| crystal | space group | functional | result | measured |
|---|---|---|---|---|
| platinum germanide (Pt$_{2}$Ge$_{5}$) | C2/c | r2SCAN | states at Fermi level with spin-orbit coupling 0.21 per eV per atom | - |
| intermetallic La$_{6}$AgIn | I4/mmm | r2SCAN | absorption of a small sphere in water (400 to 700 nm) 17 μm²/μm³; absorption of a small sphere in water (700 to 1350 nm) 3.4 μm²/μm³ | - |
| YBO$_{3}$ | P$\bar{1}$ | r2SCAN | bulk modulus 114 GPa | YBO3 (monoclinic pseudo-vaterite, C2/c): bulk modulus 164 GPa (high-pressure powder XRD) |
| intermetallic Sr$_{2}$ZnGa$_{7}$ | P$\bar{4}$m2 | r2SCAN | mean Bader basin volume (Sr) 19.2 Å³; mean Bader basin volume (Zn) 18.7 Å³; mean Bader basin volume (Ga) 21.3 Å³ | - |
| intermetallic Ba$_{5}$Ga$_{5}$Bi | P$\bar{6}$m2 | r2SCAN | nearest neighbours (Ga–Ga) 2.68 Å; nearest neighbours (Ba–Ga) 3.45 Å; nearest neighbours (Ba–Bi) 3.48 Å | - |
| La6Sb3As2Se | C2/m | r2SCAN+rVV10 | plasma frequency 2.67 eV; rms Fermi velocity 6.21 ×10⁵ m/s; resistivity times mean free path 43.4 ×10⁻¹⁶ Ω m²; lowest plasma frequency 2.50 eV; highest plasma frequency 2.78 eV; resistivity times mean free path along best axis 39.4 ×10⁻¹⁶ Ω m² | - |
| C$_{5}$H$_{10}$ClN$_{3}$ | P2$_{1}$/c | r2SCAN+rVV10 | bulk over shear modulus 2.65; longitudinal sound speed 4.13 km/s; transverse sound speed 2.07 km/s; mean sound speed 2.32 km/s; Debye temperature 330 K; minimum lattice thermal conductivity 1.0 W/(m K) | - |
| Sr$_{3}$VB$_{3}$O$_{9}$ | R$\bar{3}$ | r2SCAN+U | magnetisation 0.12 T | - |
| Tl2WBr4Cl2 | C2/m | r2SCAN+U+rVV10 | energy of formation -0.93 eV per atom | - |
| manganese sulfide (MnS$_{2}$) | P$\bar{3}$m1 | r2SCAN+rVV10 | electron mass (in the ab plane) 0.86 m_e; electron mass (along c) 3.3 m_e | - |
| cesium silver titanium sulfide (Cs$_{2}$Ag$_{2}$TiS$_{4}$) | P4$_{2}$/mcm | HSE06 | calculated least direct gap 2.88 eV; calculated band gap with spin-orbit coupling 2.39 eV | band gap 2.44 eV (optical absorption) |
| strontium yttrium silver selenide (SrYAgSe$_{3}$) | P2$_{1}$/m | r2SCAN+rVV10 | electron density of states mass 0.58 m_e; effective density of conduction states at 300 K 1.1e+19 per cm³; distance to the next conduction band 0.38 eV; hole mass 0.86 m_e; hole density of states mass 1.6 m_e; effective density of valence states at 300 K 5.1e+19 per cm³ | - |
| SbN$_{2}$Se$_{2}$ | C2/m | r2SCAN+rVV10 | interband ε2 (0.5 eV) 0.00; interband ε2 (0.75 eV) 0.00; interband ε2 (1 eV) 0.01; interband ε2 (1.25 eV) 0.68; interband ε2 (1.5 eV) 0.92; interband ε2 (2 eV) 3.2 | - |
| intermetallic K$_{3}$Na$_{2}$SnBi$_{3}$ | Ibca | r2SCAN+rVV10 | energy of formation -0.49 eV per atom | - |
| SrIrCuSi2 | I-4m2 | r2SCAN | reflectance (450 nm) 32 %; reflectance (550 nm) 34 %; reflectance (633 nm) 59 %; reflectance (650 nm) 63 % | - |
| cesium chromium vanadium sulfide (Cs$_{2}$CrVS$_{4}$) | Fddd | r2SCAN+rVV10 | electron density of states mass 5.0 m_e; effective density of conduction states at 300 K 2.8e+20 per cm³; distance to the next conduction band of its spin 0.00 eV; distance to the conduction bottom of the other spin 0.01 eV; hole mass 2.0 m_e; hole density of states mass 1.7 m_e | - |
| intermetallic Ca$_{2}$CuGa$_{3}$ | Cm | r2SCAN | interband ε2 (0.5 eV) 23; interband ε2 (0.75 eV) 29; interband ε2 (1 eV) 29; interband ε2 (1.25 eV) 22; interband ε2 (1.5 eV) 20; interband ε2 (2 eV) 22 | - |
| Co$_{5}$Ba$_{5}$O$_{13}$Cl | C2/m | r2SCAN+U | electron mass (along a) 7.3 m_e; electron mass (along b) 7.8 m_e | - |
| CsSiB3O7 | Pna21 | r2SCAN | gap slope with pressure 227 meV/GPa; calculated gap slope with log volume -5.72 eV; calculated least direct gap slope with log volume -5.72 eV; hydrostatic bulk modulus 25.2 GPa | - |
| BaMo$_{2}$O$_{16}$P$_{4}$ | P2$_{1}$/c | r2SCAN+U | bulk over shear modulus 1.71; longitudinal sound speed 5.67 km/s; transverse sound speed 3.25 km/s; mean sound speed 3.61 km/s; Debye temperature 454 K; minimum lattice thermal conductivity 1.2 W/(m K) | - |
| manganese titanium oxide (MnTiO$_{3}$) | C2/m | r2SCAN+U | shear modulus 38.4 GPa; Young's modulus 104 GPa; Poisson ratio 0.35; density 4.27 g/cm³; hydrostatic bulk modulus 102 GPa; universal anisotropy index 3.3 | MnTiO3 (LiNbO3 type, MnTiO3 II, R3c): bulk modulus 158 GPa; MnTiO3 (R-3): density 4.54 g/cm³ (298 K) |
| KSbBrF$_{3}$ | P$\bar{1}$ | r2SCAN | electron mass (at 8° from a) 0.58 m_e; electron mass (at 14° from the normal to the ac plane) 0.99 m_e; electron mass (at 13° from the normal to the ab plane) 1.7 m_e | - |
| barium platinum scandium oxide (Ba$_{3}$Pt$_{2}$ScO$_{9}$) | P$\bar{3}$m1 | r2SCAN | net moment 0.07 μB per atom | - |
| calcium iridium boride (CaIr$_{4}$B$_{4}$) | P4$_{2}$/nmc | r2SCAN | nearest neighbours (B–B) 1.90 Å; nearest neighbours (Ir–B) 2.20 Å; nearest neighbours (Ca–Ir) 2.94 Å | - |